| Crystal | Space group | System | Theory | Volume [Å³ per atom] | lab value |
|---|---|---|---|---|---|
| AlSb | F-43m | - | DFT (PBEsol) | 29.6 | volume = 28.86 Å³/atom (diffraction) |
| In2NP | R3m | - | DFT (PBE) | 21.0 | - |
| Pb2ZrTiO6 | Amm2 | - | DFT (PBEsol) | 13.6 | - |
| YB6 | Pm-3m | - | CHGNet 0.3.0 (machine-learned potential) | 9.9 | - |
| ZrHfGe2O8 | I-4, tetragonal | -2% (001) biaxial strain | r2SCAN meta-GGA | 10.1 | - |
| AlB5As6 | Amm2 | at 2 GPa | GFN1-xTB (tight binding) | 16.4 | - |
| Ga2InLuO6 | R3, rhombohedral | -0.8% (0001) biaxial strain | PET-MAD-S 1.6 (machine-learned potential) | 11.2 | - |
| hcp Ru | P63/mmc | -1.5% biaxial strain in the (10-10) plane | DFT (PBE) | 13.5 | unstrained Ru (P63/mmc): volume = 13.55 Å³/atom (diffraction) |
| ZnAuP3 | C2/m, monoclinic | +3% strain applied along the [100] axis | DFT (PBEsol) | 18.2 | - |
| ordered VSe0.5Te1.5 | P-3m1, trigonal | - | PBE+D3(BJ) | 22.7 | - |
| CrZrN2 | R-3m, rhombohedral | - | DFT (PBEsol) | 10.0 | - |
| CoRu | P3m1, trigonal | - | MACE-MPA-0 (machine-learned potential) | 12.6 | - |
| MgZnO2 | R-3m | -1% uniaxial strain along [1-100] | DFT (PBEsol) | 9.5 | - |
| anti-Ruddlesden-Popper Ba4Sb2O | I4/mmm | -3% uniaxial strain along [110] | PBE+D3(BJ) | 34.9 | unstrained Ba4Sb2O (I4/mmm): volume = 33.55 Å³/atom (diffraction) |
| ScInSe3 | P6_3/mmc, hexagonal | - | MACE-MPA-0 (machine-learned potential) | 27.3 | - |
| Sb2OSe2 | P4/nmm | -2% uniaxial strain along [100] | PBE+D4 | 22.0 | - |
| Cu2AgCo | P2, monoclinic | - | DFT (PBEsol) | 12.5 | - |
| Pd2PtFe | Fm-3m, cubic | under 4 GPa | r2SCAN meta-GGA | 14.5 | - |
| cristobalite-type BPO4 | - | +2.25% (001) biaxial strain | r2SCAN meta-GGA | 10.9 | unstrained BPO4 (I-4): volume = 10.38 Å³/atom (diffraction) |
| Na2CsScF6 | I4/m | - | PET-MAD-S 1.6+D3(BJ) (machine-learned potential) | 18.1 | - |
| InAl3P4 | Pm | at 0.5 GPa | PET-MAD-S 1.6 (machine-learned potential) | 21.6 | - |
| ordered HgS0.5Se0.5 | P3m1, trigonal | -3.6% (0001) biaxial strain | DFT (PBE) | 27.7 | - |
| AuAg3 | P4/mmm, tetragonal | - | DFT (PBEsol) | 16.7 | - |
| ordered GaP0.5As0.5 | Pmn2_1, orthorhombic | - | DFT (PBEsol) | 21.3 | - |
| ordered In0.5Ga0.5Se | P-6m2, hexagonal | - | PBE+D3(BJ) | 26.9 | - |
| FeCaCO2 | P4/mmm, tetragonal | - | rev-vdW-DF2 | 11.0 | - |
| Zn5S4Se | I-4m2 | - | DFT (PBEsol) | 19.8 | - |
| cubic SnCaO3 | - | - | rigid-ion Morse (force field) | 12.9 | volume = 12.28 Å³/atom (diffraction) |
| Ba2H3NO6 | P-62m, hexagonal | +2% strain applied along the [0001] axis | r2SCAN meta-GGA | 13.3 | unstrained Ba2H3NO6 (P-62m): volume = 13.09 Å³/atom (150 K, diffraction) |
| AlCuCaLi | F-43m, cubic | - | DFT (PBEsol) | 17.8 | - |
| ScAlO3 | R3c | - | DFT-LDA | 9.4 | ScAlO3 (Pnma): volume = 9.30 Å³/atom (293 K, diffraction) |
| alpha-Bi2SeO5 | Aem2 | +1.6% biaxial strain in the (001) plane | PET-OMAD-S+D3(BJ) (machine-learned potential) | 15.6 | unstrained Bi2SeO5 (Aem2): volume = 15.91 Å³/atom (293 K, diffraction) |